DFT results

Compound	Symmetry	Case	Functional	Remark	Result	experiment
Na4AgI5(11-20) surface	R-3m	film 4.5 angstroms in thickness	PBEsol	-	ionization energy 5.36 eV	-
TiNi2Al5(100) surface	I4/mmm	film 9.8 angstroms in thickness	PBEsol	-	density of states within about 0.2 eV of the Fermi level 0.481 states/eV per atom	-
InAl7P2As6	Pm	Pb substituting for Al (site 6 of 7), 1 in 14	SevenNet-0 (machine-learned potential)	-	substitution energy 1.80 eV	-
ZrNbSe2Te2	P2/m	point defect Sb(Te), site fraction 1/8	r2SCAN+D3(BJ)+SOC	doubtful: it includes the strain energy of another functional's geometry	substitution energy 1.15 eV	-
NiCu3(001) surface	Pmmn	film 4.3 angstroms in thickness	HSE12s	-	work function 4.63 eV	-
Sc8C3Se3O	R-3m	P substituting for C, 1 in 6	r²SCAN	-	lattice constant a 6.979 Å; lattice constant c 18.18 Å; mean distance from the doped site to its 6 nearest neighbours 2.489 Å; change in volume per atom 2.981 %	-
Zr3Co2In3	P31m	point defect Vac(In) (q = 0), vs. pure elements, 24 atoms/cell	MACE-MPA-0 (machine-learned potential)	-	defect formation energy 1.95 eV	-
Fe2Pt3Ni	P4/mmm	(110) surface, 7.6 Å film	PBEsol	-	mean distance to the nearest neighbour 2.586 Å; distance between the film's outermost nuclei 5.671 Å; shortest distance between two atoms 2.559 Å	-
Co2Ni2InSb(11-20) surface	P-6m2	film 8.5 angstroms in thickness	HSE06	not the ground state; doubtful: it includes the strain energy of another functional's geometry	surface energy 0.93 J/m2	-
Ga2Al2N3P	R3m	point defect N(P) (q = 0), 32-atom host supercell	v2-sregTM	-	density of states within about 0.4 eV of the Fermi level 0.054 states/eV per atom	-
Ta2AuAl	Immm	point defect Pt(Au), site fraction 1/9	PBEsol	doubtful: it relaxed to a cell whose proportions differ from the given one's by over 8%	density of states within about 0.4 eV of the Fermi level 0.611 states/eV per atom	-
Ag2HfCl6	-	Zn substituting for Ag in a sheet, 1 in 8	r2SCAN+rVV10	doubtful: it includes the strain energy of another functional's geometry	substitution energy 0.40 eV	-
β-WB	Cmcm	(100) surface, 9.5 Å film	PBEsol	-	surface energy 4.03 J/m2	-
CaZnAs	C2/m	(010) surface, 6.3 Å film	TM	-	ionization energy 3.51 eV	-
RbAlSe2	C2/c	-	HSE12s	-	computed band gap 3.63 eV	-
TiSn3S3Se5	Pm	-	PET-OMat-S+D3(BJ) (machine-learned potential)	-	energy of formation -0.59 eV/atom	-
L12 TiCo3	Pm-3m	point defect Ir(Co), site fraction 1/24	PBEsol	-	lattice constant a 3.544 Å; mean distance from the doped site to its 12 nearest neighbours 2.549 Å; change in volume per atom 1.381 %	-
SrAuAs(110) surface	I4_1md	film 4.6 angstroms in thickness	PBEsol	-	electron affinity 3.55 eV	-
Ti3Cu2(101) surface	I4/mmm	film 12.0 angstroms in thickness	PET-OMat-S (machine-learned potential)	-	surface energy 2.05 J/m2	-
A15 Mo3Ge	Pm-3n	point defect In(Mo), site fraction 1/24	r²SCAN	-	density of states within about 0.4 eV of the Fermi level 0.507 states/eV per atom	-
Y3Ni2Zn	P4/mmm	-	PBEsol	-	density of states within about 0.2 eV of the Fermi level 0.729 states/eV per atom; shear modulus (Hill average) 33.95 GPa; Young's modulus (Hill average) 89.66 GPa; elastic constant C11 126.5 GPa; elastic constant C12 69.43 GPa; elastic constant C13 60.55 GPa	-
In2AlP3(110) surface	Cmc2_1	film 4.0 angstroms in thickness	PBEsol	-	ionization energy 5.71 eV	-
AgAlO2	Pna21	Ca substituting for Ag, 1 in 8	LDA	-	computed widest gap near the Fermi level 0.735 eV; computed gap between filled and empty levels 0.000 eV	undoped AgAlO2 (Pna21): band gap 2.95 eV (powder)
Hf2ZrTiTe8	C2/m	two-dimensional structure, 1 ML	HSE03	-	computed band gap 0.00 eV	-
PdPtGe	P6_3mc	point defect As(Ge), site fraction 1/12	PET-MAD-S 1.6 (machine-learned potential)	-	substitution energy 0.38 eV	-
CaPdAlSi2	I-4m2	point defect Vac(Si) (q = 0), vs. pure elements, 45 atoms/cell	HSE06	doubtful: it includes the strain energy of another functional's geometry	defect formation energy 1.26 eV	-
La3Cr2N6(101) surface	I4/mmm	film 7.5 angstroms in thickness	r²SCAN	doubtful	work function 3.57 eV	-
SnWO5	C2	point defect In(Sn), site fraction 1/4	DD-PBE0	-	computed gap between filled and empty levels 2.089 eV; net spin moment of the cell 1 μB; largest spin moment on one atom 0.743 μB	-
V10Mn(100) surface	C2/m	film 13.7 angstroms in thickness	r2SCAN+rVV10	-	work function 3.95 eV	-
ZnMoO4	C2/m	point defect Cl(O) (site 3 of 5), site fraction 1/16	r²SCAN	-	computed gap between filled and empty levels 1.259 eV	-
Cu2SnCl6	R3	two-dimensional structure, 1 ML	SevenNet-l3i5+D3(BJ) (machine-learned potential)	-	energy of formation -0.74 eV/atom	-
weberite-type Gd3TaO7	C222_1	point defect F(O) (site 3 of 5), site fraction 1/28	r²SCAN	-	substitution energy 0.62 eV	-